DFT results

PBEsol run on monoclinic Ag3InBi2O6 [C2/m, monoclinic] (remark: doubtful) finished: harmonic mean of the directional hole effective masses = 1.516 m_0
PBE run on Co [Fm-3m] finished: volume = 11 Å3/atom [measured: volume = 11.13 Å³/atom (diffraction)]
r²SCAN run on monoclinic Ti3VO8 [Cm, monoclinic] finished: maximum spin magnetic moment on a single atom = 0.733 μB
HSE06 run on rhombohedral magnesium tin nitride [R3m, rhombohedral], (11-20) slab, 6.8-Å-thick slab finished: calculated minimum vertical band gap = 1.365 eV [measured: bulk MgSnN2 (alloy, Fm-3m): band gap = 2.3 eV]
TPSS run on rhombohedral chromic bromide [R-3, rhombohedral], two-dimensional (2D) nanosheet, 2-layer finished: maximum spin magnetic moment on a single atom = 2.936 μB
HSE06@PBE run on CuPt-ordered Ga0.5Al0.5As [R3m, rhombohedral], (11-20) slab, 6.1-Å-thick slab finished: calculated minimum vertical band gap = 1.098 eV
PBEsol run on orthorhombic Sc2AlN3 [Immm, orthorhombic] finished: formation enthalpy = -1.7 eV per atom
HSE06@PBE run on In3Ga3Se2Te4 [Cm], sheet, 1 layer (remark: doubtful) finished: VBM depth below vacuum = 5.6 eV
PW91 run on trigonal TaNbMoP3 [P3m1, trigonal], at a (0001) biaxial strain of +1% finished: DOS within ~0.4 eV of EF = 0.361 states/eV per atom
LDA run on beta-MgCl2 [P-3m1] (remark: doubtful: it includes the strain energy of another functional's geometry) finished: formation enthalpy = -2.1 eV per atom [measured: MgCl2 (R-3m): formation enthalpy = -2.217 eV/atom (298 K, reviewed thermochemical data)]
PBEsol run on monoclinic CoPtSi2 [P21, monoclinic], (001) slab, 14.1-Å-thick slab finished: average distance from each atom to its closest neighbor = 2.342 Å, slab thickness between the outermost nuclei = 13.18 Å, minimum nearest-neighbour distance = 2.247 Å
PBE0@PBE run on BaFI, two-dimensional (2D) nanosheet finished: calculated band-gap energy = 6.1 eV
PBEsol run on tetragonal ordered Zr0.5Ti0.5N [P4/mmm, tetragonal], (110) slab, 4.4-Å-thick slab finished: average distance from each atom to its closest neighbor = 2.113 Å, slab thickness between the outermost nuclei = 2.247 Å, minimum nearest-neighbour distance = 2.058 Å
PBEsol run on famatinite-type Cu3AsSe4 finished: DOS within ~0.4 eV of EF = 0.391 states/eV per atom
PBE run on tetragonal barium aluminum niobate [P4/mmm, tetragonal], neutral V_O center (next to 1 Al and 1 Nb), 30 atoms per supercell finished: mean outward displacement of first-shell atoms from the defect site = 0.124 Å, maximum host-atom displacement = 0.150 Å
LDA run on alpha-moly disilicide [I4/mmm, tetragonal], (110) slab, 13.5-Å-thick slab finished: N(EF) = 0.324 states/eV per atom
HSE06 run on orthorhombic ordered Cd0.5Hg0.5Te [Pmc21, orthorhombic], (110) slab, 8.0-Å-thick slab finished: conduction band minimum below the vacuum level = 3.9 eV
PET-OMat-S (machine-learned potential) run on γ-CuI [F-43m], neutral Cu-on-I antisite, 32-atom cell, Cu-rich finished: formation energy = 2.7 eV
PET-MAD-S 1.6 (machine-learned potential) run on trigonal AlB2As2P [P3m1, trigonal], neutral V_Al center (site 2 of 2), 48-atom host supercell, chemical potentials taken from the elemental phases finished: formation energy = 1.3 eV
r²SCAN run on CuPt-ordered Ga2PAs [R3m], (11-20) surface, 8.0 Å film finished: γ_surf = 0.8 J m⁻²
LDA run on beta-tin elemental silicon [I41/amd, tetragonal], (110) slab, 11.9-Å-thick slab finished: workfunction = 4.9 eV [measured: Si (Fd-3m): work function = 4.7 eV (single crystal, (110) face, clean reconstructed surface)]
PBEsol run on CrPtTe2 [P-3m1], (11-20) surface, 6.2 Å film finished: DOS within ~0.2 eV of EF = 0.658 states/eV per atom, maximum spin magnetic moment on a single atom = 3.167 μB
PBE run on orthorhombic ordered Mg0.5Zn0.5Te [Pmc21, orthorhombic], (110) slab, 11.6-Å-thick slab finished: average distance from each atom to its closest neighbor = 2.669 Å, slab thickness between the outermost nuclei = 9.514 Å, minimum nearest-neighbour distance = 2.552 Å
PBE run on hexagonal TaVN2 [P-6m2, hexagonal], (11-20) slab, 8.5-Å-thick slab finished: DOS within ~0.2 eV of EF = 0.374 states/eV per atom, spin polarization around the Fermi energy = -6.78 %, maximum spin magnetic moment on a single atom = 0.945 μB